Calculated properties

ordered PbZr0.5Ti0.5O3 (#25) (-2.25% biaxial strain in the (001) plane, other dimensions held) was studied in SCAN, where its calculated lowest direct band-gap energy E_dir equals 2.714 eV.
Within GGA-PBE, LuSi2TaO8 (#82) (+2.4% biaxial strain in the (001) plane) is found to have an a-axis lattice constant of 4.857 angstrom, a unit cell dimension c of 10.38 angstrom, a density of 7.325 g/cm3, an average distance from each atom to its closest neighbor of 1.766 angstrom, a shortest O nearest-neighbour distance of 1.679 angstrom and a first-shell O bond distance (max.) of 1.687 angstrom.
Within LDA, zincblende zinc sulfide (#216) is found to have a V/N of 18.7 Å³ per atom. When ZnS (F-43m) is measured, the volume is 19.84 Å³/atom (diffraction).
Within GGA-PBEsol, Sn7Si5 (#156) (at 0.5 GPa) is found to have a density of electronic states g(E) within roughly 0.4 eV on either side of the Fermi level of 0.201 states/eV per atom.
ScGaO3 (#155) (+2.4% biaxial strain in the (0001) plane, other dimensions held) was studied in r²SCAN, where its E_strain equals 19.00 meV per atom and its half-trace of the in-plane stress tensor (compression negative) equals 11.29 GPa.
HfPtTe4 (P2/m) (at 1 GPa) was studied in r2SCAN+D3(BJ), where its a-axis lattice constant equals 6.273 angstrom, its unit-cell edge length b equals 3.992 angstrom, its unit cell dimension c equals 6.709 angstrom, its density equals 8.738 g/cm3, its average distance from each atom to its closest neighbor equals 2.750 angstrom and its shortest Te nearest-neighbour distance equals 2.705 angstrom.
Within MS2, ordered Ba0.5Sr0.5ZrO3 (#123) is found to have a calculated energy gap of 3.61 eV.
Hf4WC5 (#166) was studied in MACE-MPA-0 (machine-learned potential), where its E_f equals -0.82 eV atom⁻¹.
Within GW (G0W0 from PBE), ordered Ge0.5Si0.5P (#156) is found to have a calculated energy gap of 1.53 eV.
LaAg (#221) was studied in GGA-PBEsol, where its V/N equals 26.4 Å³ per atom. Measurements on it find a volume of 26.58 Å³/atom (diffraction).
Within revPBE+D3(BJ), Lu2SbBi (#166) (remark: doubtful: it includes the strain energy of another functional's geometry) is found to have an E_f of -0.90 eV atom⁻¹.
Au2In3Sn (#160) was studied in PW91, where its density of electronic states g(E) within roughly 0.2 eV on either side of the Fermi level equals 0.357 states/eV per atom.
Within SevenNet-0 (machine-learned potential), B3 magnesium telluride is found to have a V/N of 34.5 Å³ per atom. In the lab, MgTe (P63mc) shows a volume of 32.42 Å³/atom (diffraction).
Fe6CoPt (#123) (+1.6% biaxial strain in the (100) plane, other dimensions held) was studied in GGA-PBEsol, where its net spin moment equals 2.28 μB/atom.
Ca2AuAs (#225) (-3% biaxial strain in the (110) plane) was studied in GGA-PBEsol, where its calculated energy gap equals 0.00 eV.
Within PET-OMat-S (machine-learned potential), ordered W0.5Mo0.5Co3 (#187) is found to have an E_f of -0.08 eV atom⁻¹.
Within GGA-PBEsol, TiMoN2 (#164) (+0.5% biaxial strain in the (0001) plane) is found to have an average band velocity magnitude at EF of 3.445 10⁵ m/s, an E_strain of 0.878 meV per atom and a half-trace of the in-plane stress tensor (compression negative) of 3.317 GPa.
Within PBE+D3(BJ), Au2CuSn3 (#164) is found to have a density of electronic states g(E) within roughly 0.4 eV on either side of the Fermi level of 0.343 states/eV per atom.
Within HSE03, NaKNiF4 (I4mm) (+2.4% biaxial strain in the (001) plane) is found to have a largest local spin magnetic moment μ_spin of 1.800 μ_B.
Within GGA-PBEsol, a sheet of MoSe2 is found to have an EA of 3.96 eV.
BiSbCr2O6 (#146) was studied in r²SCAN, where its net spin moment equals 0.60 μB/atom.
Within GGA-PBEsol, LuGa3O6 (#8) (remark: doubtful: it relaxed to a cell whose proportions differ from the given one's by over 8%; without LO-TO splitting) is found to have a highest phonon wavenumber at q = 0 (without LO–TO splitting) of 759 cm^-1.
Within HSE06, ordered GeS0.25Se0.25Te0.5 (#25) is found to have a calculated lowest direct band-gap energy E_dir of 0.523 eV.
ordered Ga0.5Al0.5P0.5Sb0.5 (#160) was studied in GGA-PBE, where its calculated energy gap equals 0.00 eV.
An atomically thin sheet of ordered InTe0.5Se0.5 (+2% biaxial strain in its plane) was studied in LDA, where its EA equals 4.21 eV.
VMo2NbO8 (Pmmm) (at 3 GPa) was studied in r²SCAN (remark: doubtful), where its V/N equals 10.8 Å³ per atom.
Within optB88-vdW, InGe2TaTe8 (#8) (+1.5% uniaxial strain along [010], other dimensions held) is found to have a density of electronic states g(E) within roughly 0.4 eV on either side of the Fermi level of 0.329 states/eV per atom.
Cs2NaAlCl6 (#225) was studied in HSE06, where its calculated energy gap equals 5.60 eV.
t-hafnium oxide (-1.5% uniaxial strain along [100]) was studied in GW (G0W0 from LDA), where its calculated lowest direct band-gap energy E_dir equals 6.455 eV. Measurements on unstrained HfO2 (monoclinic, P21/c) find a smallest direct gap of 5.61 eV (powder, 300 K, diffuse reflectance).
An atomically thin sheet of ZrSn3S8 was studied in HSE06@PBE, where its calculated energy gap equals 1.69 eV.
Within r2SCAN+rVV10, HfSnS3Se (P3m1) (-1.2% uniaxial strain along [1-100]) is found to have a directionally averaged hole effective mass (harmonic mean) of 0.332 m₀.
Within PBEsol+U, CuGeO2 (P4/nmm) (at 5 GPa) is found to have a calculated energy gap of 0.00 eV.